{"compound": "Al2CS", "space_group": "No. 115", "system": "zinc atom occupying an aluminum lattice site, substitution level 1/16", "method": "hybrid DFT (HSE06)", "remark": "doubtful: the k-mesh, or the interpolation on it, may be too coarse", "calculated largest gap near EF [eV]": 1.149}
{"compound": "FeGa5Ru4", "space_group": "No. 123", "method": "MACE-MPA-0 (machine-learned potential)", "enthalpy of formation [eV/atom]": -0.25}
{"compound": "calcium titanate-type magnesium aluminum oxide", "system": "sodium atom occupying an aluminum lattice site, dopant: Na, 8.33%", "method": "r²SCAN+D3(BJ)-ATM", "net magnetic moment of the simulation cell (spin only) [μB]": 2, "largest atomic spin magnetic moment [μB]": 0.524}
{"compound": "Ag2Ni3Pd3Sn4", "space_group": "No. 10", "system": "neutral palladium-site vacancy (14-fold site), cell size N_atoms = 24", "method": "r²SCAN+SOC", "mean density of states in a window of roughly ±0.4 eV centred on EF [states/eV per atom]": 0.384}
{"compound": "Al7Co2Fe2", "space_group": "No. 12", "method": "DFT (r2SCAN)", "net magnetization [μB per atom]": 0.46}
{"compound": "Cu2Pt3W", "space_group": "No. 123", "system": "(110)-oriented surface, t_film = 7.8 Å", "method": "DFT (PBEsol)", "work function [eV]": 5.14}
{"compound": "CoHfMoTi", "space_group": "No. 216", "system": "neutral titanium-site vacancy, 32-atom supercell, referenced to the pure elements", "method": "DFT (PBEsol)", "energy of formation [eV]": 4.70}
{"compound": "RbS2Te", "space_group": "No. 1", "method": "DFT (r2SCAN)", "Debye temperature derived from elastic moduli [K]": 142.8}
{"compound": "AsHfMo", "space_group": "No. 157", "system": "neutral molybdenum-site vacancy, 27-atom supercell, referenced to the pure elements", "method": "hybrid DFT (HSE06)", "remark": "doubtful: it includes the strain energy of another functional's geometry", "energy of formation [eV]": 1.26}
{"compound": "Na2AuCoO4", "space_group": "Amm2", "system": "(010) surface, 5.4 Å film", "method": "DFT (r2SCAN)", "remark": "not the ground state", "IP [eV]": 4.17}
{"compound": "alpha-BaCu2Se2", "system": "(001)-oriented surface, t_film = 10.6 Å", "method": "hybrid DFT (HSE06)", "calculated smallest valence-to-conduction band gap at the same k-point [eV]": 1.548, "observed": "bulk BaCu2Se2 (Pnma): band gap = 1.63 eV (diffuse reflectance)"}
{"compound": "NbW2", "space_group": "No. 164", "system": "(10-10)-oriented surface, t_film = 7.8 Å", "method": "rev-vdW-DF2", "mean density of states in a window of roughly ±0.2 eV centred on EF [states/eV per atom]": 0.887}